First-principles data

| Crystal | Symmetry | Case | Method | Result | lab value |
|---|---|---|---|---|---|
| Fe₂Pd₄CuPt | Cmmm | at 8 GPa | AM05 | average DOS within approximately ±0.2 eV of the Fermi level 0.702 states/eV per atom; spin polarization ratio near the Fermi energy -37.73 %; highest spin moment of any atom 3.158 μB | - |
| Sn₂Si₃ | Imm2 | at 4.5 GPa | r²SCAN | average DOS within approximately ±0.2 eV of the Fermi level 0.060 states/eV per atom | - |
| Heusler NbCo2Al | Fm-3m | +0.8% biaxial strain in the (001) plane | rSCAN | average DOS within approximately ±0.2 eV of the Fermi level 0.214 states/eV per atom; mean magnitude of the group velocity on the Fermi surface 4.446 10⁵ m/s; spin polarization ratio near the Fermi energy 99.98 %; highest spin moment of any atom 1.175 μB | unstrained NbCo2Al (Fm-3m): ordered moment 0.67 μB (for Co) |
| elemental phosphorus (P) | P2/m | +1% uniaxial strain along [010] | HSE06+D3(BJ) | average DOS within approximately ±0.2 eV of the Fermi level 0.005 states/eV per atom; strain energy 0.964 meV atom⁻¹; uniaxial tensile stress (negative in compression) 1.696 GPa | - |
| InGa₃P₂Bi₂ | Pm | - | vdW-DF3-opt2 | average DOS within approximately ±0.2 eV of the Fermi level 0.137 states/eV per atom | - |
| Ti₄ZnInN₂ | P6̄m2 | -3% uniaxial strain along [1-100] | LDA (VWN) | average DOS within approximately ±0.2 eV of the Fermi level 0.493 states/eV per atom | - |
| Ir₂RhAl₃ | Cmmm | +2% biaxial strain in the (001) plane | r²SCAN | average DOS within approximately ±0.2 eV of the Fermi level 0.361 states/eV per atom; strain energy 13.45 meV atom⁻¹; mean in-plane normal stress in the tension-positive convention 7.653 GPa | - |
| Al₂C | P3̄m1 | - | DFT-LDA | average DOS within approximately ±0.2 eV of the Fermi level 0.144 states/eV per atom | - |
| LaNb₂Ru₃ | P4/mmm | +2.4% biaxial strain in the (100) plane, other dimensions held | HSE | average DOS within approximately ±0.2 eV of the Fermi level 0.543 states/eV per atom; strain energy 25.82 meV atom⁻¹; mean in-plane normal stress in the tension-positive convention 9.047 GPa | - |
| Sc₄AlGa₃ | Cm | at 5 GPa | DFT-LDA | average DOS within approximately ±0.2 eV of the Fermi level 1.014 states/eV per atom | - |
| LuO₃ | Cmcm | -1% biaxial strain in the (001) plane | GGA-PBEsol | average DOS within approximately ±0.2 eV of the Fermi level 1.069 states/eV per atom; strain energy 0.578 meV atom⁻¹; mean in-plane normal stress in the tension-positive convention -1.083 GPa | - |
| Ca₂La₂Ru | P4/mmm | - | r2SCAN+rVV10 | average DOS within approximately ±0.2 eV of the Fermi level 0.885 states/eV per atom | - |
| TaCo₅ | Cmmm | - | r2SCAN+rVV10 | average DOS within approximately ±0.2 eV of the Fermi level 0.623 states/eV per atom; spin polarization ratio near the Fermi energy -63.32 %; highest spin moment of any atom 1.739 μB | - |
| BaAgSi₃ | I4mm | - | GGA-PBEsol | average DOS within approximately ±0.2 eV of the Fermi level 0.225 states/eV per atom; arithmetic mean of the Voigt and Reuss shear moduli 44.74 GPa; Young's modulus (Voigt–Reuss–Hill average) 112.6 GPa; elastic tensor component C11 124.1 GPa; elastic tensor component C12 62.30 GPa; elastic tensor component C13 52.36 GPa | - |
| Ir₃Cu | R3̄m | - | MVS | average DOS within approximately ±0.2 eV of the Fermi level 0.693 states/eV per atom; mean magnitude of the group velocity on the Fermi surface 6.130 10⁵ m/s | - |
| VWAl | Cmcm | - | GGA-PBEsol | average DOS within approximately ±0.2 eV of the Fermi level 0.466 states/eV per atom; arithmetic mean of the Voigt and Reuss shear moduli 81.25 GPa; Young's modulus (Voigt–Reuss–Hill average) 215.5 GPa; direction-averaged ωp 4.296 eV; ρ × λ (directional average) 13.93 10⁻¹⁶ Ω m²; Voigt-Reuss-Hill Poisson ratio ν_VRH 0.326 | - |